WP2 [C2/m], +3% uniaxial strain along [100] | r2SCAN | a-axis lattice constant: 8.737 Å | unit cell dimension b: 3.184 Å | c: 7.460 Å | D_calc: 9.086 g/cm3 | mean distance to the closest neighbouring atom: 2.410 Å | distance from phosphorus to the closest atom in its first coordination shell: 2.223 Å [experimental value: WP2 (alpha, monoclinic OsGe2-type, C2/m): a = 8.49, b = 3.162, c = 7.456 Å (single crystal, single-crystal X-ray diffraction, on the paper's own axes); unstrained WP2 (α, C2/m): density 9.3 g/cm³]
GeSiC [P-3m1] | PBEsol | a-axis lattice constant: 3.380 Å | c: 8.815 Å | D_calc: 4.292 g/cm3 | mean distance to the closest neighbouring atom: 1.952 Å